First-principles data

NaCl-type DySe by r2SCAN meta-GGA → lowest principal plasma energy 6.68 eV, second-largest principal plasma energy ħω_p as a fraction of the largest 1, total solar absorptance of a smooth, flat surface 27 %, daylight transmittance at a film thickness of 200 nm 0.00 %, plasmonic quality factor −ε1/ε2 at 555 nm 1.83, R at 555 nm 66 %
Ga2MgSiAs4 (I-42m) by r2SCAN meta-GGA → highest principal lattice thermal conductivity (LTC) at room temperature from an r2SCAN phonon BTE calculation 21.41 W m⁻¹ K⁻¹
Mg4ZnSe5 (P21), (10-2) surface by r2SCAN meta-GGA → surface energy 0.5 J/m2
In6Se7 (indium selenide) (P21/m) by HSE06 hybrid DFT → computed band gap 0.4 eV [observed: band gap 0.77 eV (20 K, microtransmittance)]
Zr3Zn3O (zirconium zinc oxide) (Fd-3m) by r2SCAN+rVV10 → formation energy -1.1 eV/atom
CuCrF6 (copper chromium fluoride) (R-3) by r2SCAN meta-GGA → magnetic moment per atom 0.1 μB per atom
Y3CoO6 (yttrium cobalt oxide) (R-3) by r2SCAN meta-GGA → incompressibility 157 GPa
AgCdAlTe3 (Cm) by HSE06 hybrid DFT → computed direct band gap 1.34 eV, computed E_gap with SO coupling 1.21 eV
LiBeAs (P4/nmm) by an optimally tuned hybrid (PBE-based, with a spin-orbit correction) → computed lowest direct band gap minus fundamental band gap from the optimally tuned hybrid 0.33 eV
FeIn(BO3)2 (R-3) by r2SCAN+U → incompressibility 185 GPa
Mn3WO6 (manganese tungsten oxide) (R-3) by derived from displacements and Berry phases for the dielectric response (r2SCAN+U) → lowest polar transverse optical phonon frequency ωTO 75 1/cm
Zn2OSe (I-42d) by r2SCAN meta-GGA → magnetic moment per atom 0.0 μB per atom
Ca-Mg-Ir compound CaMg4Ir (Pmma), wavelength: 633, thickness: 10 by PBEsol, from the optical spectrum → Drude plasma frequency 3.75 eV
LiGaS2 (Pna21) by HSE06 hybrid DFT → magnetic moment per atom 0.0 μB per atom
Ba-Au-Cd compound BaAu2Cd3 (C2/m) by r2SCAN, with independent particles → extinction coefficient k of the film at 193 nm 1.23, film refractive index at 193 nm 0.78
bcc Ta(100) slab by r2SCAN meta-GGA → surface energy 2.7 J/m2 [observed: Ta (Im-3m): mean surface energy 2.5 J/m² (solid-vapor, at the melting point)]
NiAs2O6 (P-31m) by r2SCAN meta-GGA → magnetic moment per atom 0.0 μB per atom
Mg-Pd-Ga compound Mg5Pd2Ga5 (C2/m) by r2SCAN meta-GGA → average volume per atom 18 Å³/atom
In2Mg2SeS4 (P-3m1) by HSE06 hybrid DFT → computed band gap 1.3 eV
Fe-Co-Al compound Fe2CoAl (Immm) by r2SCAN meta-GGA → formation energy -0.2 eV/atom
zircon VScO4 by AMSET without the carriers' screening of phonons (r2SCAN's bands fitted to HSE06's, with spin-orbit coupling) → POP share of the total electron scattering rate at 900 K (pure crystal) 100 %, best-to-worst-axis S²σ ratio at 900 K from AMSET, at the electron concentration that maximizes the best-axis S²σ 1.3, AMSET-calculated best-axis power factor (PF) at 900 K, maximized over electron concentration 3.4 μW/(cm K²), σ (AMSET, ne = 10¹⁹ cm⁻³, T = 900 K) 4 S/cm, electron mobility at n = 10¹⁹ cm⁻³ and 900 K (AMSET) 2 cm²/(V s)
Mg-Ir-Cu compound Mg2IrCu3 (R-3m), (01-12) facet by r2SCAN meta-GGA → workfunction 4.1 eV
Sc2GeO5 (C2/c) by r2SCAN meta-GGA → magnetic moment per atom 0.0 μB per atom
ilmenite-type SnCdO3 by HSE06 hybrid DFT → magnetic moment per atom 0.0 μB per atom
AuSi (gold silicide) (Cmcm) by DFT (PBEsol) → incompressibility 64 GPa
alpha-AlLiO2 (R-3m), temperature: 300, carriers: electrons, doping: 19 by r2SCAN meta-GGA → effective polar-optical-phonon (POP) energy 92 meV, longitudinal elastic stiffness given to AMSET 308 GPa
V2WCr (Immm) by DFT (PBEsol) → magnetic moment per atom 0.0 μB per atom
LaSbTe (Pnma) by r2SCAN+rVV10 → average volume per atom 32 Å³/atom
Bi2CoMnO6 (bismuth cobalt manganese oxide) (C2/c) by r2SCAN+U → min. optical phonon freq. (Γ point) 64 1/cm
MgZn4O5 (P3m1) by DD-r2SCANH with spin-orbit coupling → computed band gap 3.7 eV [observed: Mg0.2Zn0.8O (wurtzite, P63mc): band gap 3.58 eV (film, 300 K, UV-Vis transmittance and reflectance)]
Al2Te3 (aluminum telluride) (Cc) by r2SCAN meta-GGA → elastic shear modulus 18 GPa, tensile modulus 43 GPa
TbMnSi (P4/nmm) by r2SCAN meta-GGA → volumetric mass density 6.91 g cm⁻³, signed distance to the hull of all other phases (positive above) -14 meV per atom, electronic DOS g(EF) 0.41 per eV per atom